Fe3Si [Fm-3m], ε_[001] = -2.4%, uniaxial by r2SCAN → electronic density of states near the Fermi level (within about 0.2 eV) 0.732 states/eV per atom, average Fermi velocity 4.021 10⁵ m/s, spin polarization around the Fermi energy -43.88 %, largest on-site spin moment 2.660 μB, strain energy 0.881 meV per atom, uniaxial stress (tension positive) -0.970 GPa; vs observed: unstrained Fe3Si (DO3 ordered, Fm-3m): ordered moment 1.35 μB (for Fe, polarized neutron diffraction)
HfPdCu4 [F-43m] by SOGGA11 → electronic density of states near the Fermi level (within about 0.2 eV) 0.533 states/eV per atom
Mo5Si4Ti [P4/mmm] by PBEsol → electronic density of states near the Fermi level (within about 0.2 eV) 0.881 states/eV per atom, Hill shear modulus 63.23 GPa, E_VRH 172.6 GPa, C11 281.7 GPa, C12 176.9 GPa, C13 166.0 GPa
LaSrMg4 [F-43m] by LDA → electronic density of states near the Fermi level (within about 0.2 eV) 0.745 states/eV per atom